Simulation summary

| compound | space group | system | functional | remark | result | measured |
|---|---|---|---|---|---|---|
| MgCd7O8 | P3m1 | - | r2SCANh | - | crystallographic density Dx 6.28 g/cm^3; energy above the convex hull of competing phases 88 meV atom⁻¹ | - |
| Ga3CuLi4 | R3m | spin-orbit: if heavy | anisotropic Eliashberg theory in r2SCAN | - | r2SCAN superconducting critical temperature from the anisotropic Eliashberg equations with any spin–orbit coupling (SOC) correction applied 0.2 K | - |
| V2O5 | Pmmn | - | DFT-HSE06 | - | volume 13.8 Å³/atom | volume 12.91 Å³/atom (diffraction) |
| Ba3Ga3NbSi2O14 (BNGS) | P321 | - | Boltzmann equation in r2SCAN | - | coherence fraction κC/(κP + κC) at 300 K from r2SCAN BTE calculations 14.41 %; highest-to-lowest directional ratio of lattice thermal conductivity κl at 300 K obtained by solving the BTE with r2SCAN force constants 1.51; r2SCAN phonon thermal conductivity κph in the direction of poorest heat conduction at 300 K 2.34 W m-1 K-1; mean ratio of phonon line width to phonon frequency at 300 K (DFT-BTE, r2SCAN) 2.57 %; r2SCAN BTE lattice thermal conductivity at 300 K, averaged over x, y and z 2.74 W m-1 K-1 | - |
| rhombohedral Bi2Te3 | R-3m | - | r2SCAN+rVV10 | - | lattice thermal conductivity along the a axis at 300 K from the Boltzmann transport equation with r2SCAN 2.20 W m-1 K-1; b-axis κl at T = 300 K obtained by solving the BTE with the r²SCAN functional 2.20 W m-1 K-1; lattice thermal conductivity along [001] at 300 K obtained by solving the BTE with r2SCAN force constants 0.74 W m-1 K-1; cutoff MFP giving half of the total lattice thermal conductivity at 300 K by the BTE with the r2SCAN meta-GGA 23.4 nm; average LTC at 300 K excluding isotope scattering, from r2SCAN Boltzmann transport calculations 1.73 W m-1 K-1; fractional four-phonon contribution to the inverse lifetime of heat-carrying phonons at 300 K from Boltzmann transport theory at the r2SCAN level 9.0 % | thermal conductivity 1.5 W/(m K) (rhombohedral, in the basal plane, approximate value), thermal conductivity 1.29 W/(m K) (single crystal, along c) |
| Pt8Si2B | C2/m | - | DFT-r2SCAN | - | crystallographic density Dx 16.23 g/cm^3; energy above the convex hull of competing phases 60 meV atom⁻¹; crystal binding energy relative to isolated atoms 6.01 eV per atom; density of states at the Fermi level 0.33 per eV per atom | - |
| V3O8H | P2_1/m | - | r2SCAN+U | - | net magnetization 0.00 μB per atom | - |
| Cu2BaO4 | Cmmm | - | DFT-HSE06 | - | highest Γ-point phonon frequency without LO–TO splitting (HSE06) 706 cm-1; HSE06 IIR of the most intense line 2428 km/mol per formula unit; summed intensity of all IR-active modes per unit volume with the HSE06 hybrid functional 30.89 km/mol per Å³; HSE06 IR intensity ratio I_max/ΣI 71 %; HSE06 frequency of the most intense IR mode 632 cm-1 | - |
| LiNiVO4 (lithium nickel vanadate) | P4_122 | - | r2SCAN+U | the magnetic order is undecided | net magnetization 0.29 μB per atom | - |
| clinopyroxene magnesium metagermanate | C2/c | - | DFT-HSE06 | - | calculated band gap 4.59 eV | MgGeO3 (Pbca): optical gap 5.68 eV (polycrystal, 295 K, diffuse reflectance) |
| SnGaZnSb3 | Imm2 | - | r2SCAN+rVV10 | - | shear elastic modulus 28 GPa; Young's modulus E 71 GPa | - |
| TaTl3S4 | I-43m | (100) face | DFT-r2SCAN | - | γ_surf 0.19 J/m2 | - |
| ZnLaPO | P4/nmm | - | r2SCAN+rVV10 | - | net magnetization 0.00 μB per atom | - |
| Sn3Sr5 | P6_3/mcm | - | DFT-r2SCAN | the magnetic order is undecided | net magnetization 0.05 μB per atom | - |
| Ir3Sc5 | P6_3/mcm | - | DFT-r2SCAN | - | volume 19.1 Å³/atom | - |
| BiTmO3 | R3c | - | DFT-r2SCAN | - | r2SCAN electronic dielectric constant 4.93 | - |
| CrCaF6 | R-3 | - | r2SCANh | the magnetic order is undecided | net magnetization 0.25 μB per atom | - |
| Ho4AsS3 | Pm-3m | - | DFT-r2SCAN | 4f moments left out | net magnetization 0.00 μB per atom | - |
| Pb3BaLi2 | P6/mmm | gap: HSE06, wavelength: 248, period: 100, width: 30, height: 150 | Meep, on PBEsol | - | WGP extinction ratio at 248 nm 17.7 dB; wire-grid transmission for the passed polarisation at 248 nm 46 % | - |
| Dy2CO | I4_1/amd | - | DFT-r2SCAN | - | crystallographic density Dx 9.70 g/cm^3; energy above the convex hull of competing phases -46 meV atom⁻¹; density of states at the Fermi level 0.05 per eV per atom | - |
| SnCu3P7 | P2_1/m | - | DFT-HSE06 | - | a-axis lattice thermal conductivity at 300 K (BTE, HSE06) 2.99 W m-1 K-1; BTE-calculated LTC along the b axis at 300 K using HSE06 2.88 W m-1 K-1; c-axis κl at T = 300 K obtained by solving the BTE at the HSE06 level 3.09 W m-1 K-1; Λ50 at 300 K (phonon BTE, HSE06) 48.7 nm; mean lattice contribution to the thermal conductivity at 300 K with all elements monoisotopic (Boltzmann equation, HSE06) 3.17 W m-1 K-1; four-phonon scattering rate normalized to the total rate for heat-carrying phonons at 300 K (BTE at the HSE06 level) 10.1 % | - |
| In2TeS4 | I4/m | (100) surface | r2SCAN+rVV10 | - | VBM depth below vacuum 6.32 eV | - |
| Pt5MgP | P4/mmm | (001) face | DFT-r2SCAN | - | E_vac − EF 5.38 eV | - |
| Pd5Sc4La | P4/mmm | - | DFT-PBEsol | - | ρ(300 K) 18.9 μΩ·cm | - |
| Bi5Pd3Sr2 | Cmc2_1 | - | r2SCAN+rVV10 | - | crystallographic density Dx 9.87 g/cm^3; energy above the convex hull of competing phases 38 meV atom⁻¹; crystal binding energy relative to isolated atoms 3.54 eV per atom | - |
| Pt5Ni | Cmmm | - | DFT-r2SCAN | - | crystallographic density Dx 19.46 g/cm^3; energy above the convex hull of competing phases -3 meV atom⁻¹; crystal binding energy relative to isolated atoms 5.58 eV per atom; density of states at the Fermi level 1.03 per eV per atom | - |
| Ba3B2N4 | P212121 | - | a photodiode's simulation (drift-diffusion, with HSE06's gap and AMSET on r2SCAN's bands) | for evenly absorbed light, since the calculation absorbs none | PD bandwidth 0.06 GHz; J_sat 18.1 A/cm² | - |
| SnCd3Rb2P4 | Cm | - | HSEsol | - | volume 26.4 Å³/atom | - |
| Pd3Zn | P4/mmm | - | r2SCAN, from the optical spectrum | - | Drude plasma energy ħω_p 5.95 eV | - |
| P2Te2O9 | Cc | - | DFT-HSE06 | - | calculated smallest direct gap 5.17 eV | band gap 4.3 eV |
| Sn2Ni2ZrSc | R3m | - | Ziman's formula (on r2SCAN's electron-phonon coupling, with PBEsol's spin-orbit correction) | - | temperature coefficient of the phonon-limited resistivity at 300 K 0.367 % per K | - |
| AgZnGaS3 | C222 | temperature: 300, carriers: holes, doping: 19 | AMSET, without screening, in r2SCAN with spin-orbit coupling | - | μh (AMSET, 300 K) 23 cm²/(V s); Seebeck coefficient calculated with AMSET at 300 K and a hole concentration of 10¹⁹ cm⁻³ 354 μV/K; (S²σ)_max for hole doping (AMSET, T = 300 K) 5.8 μW/(cm K²) | - |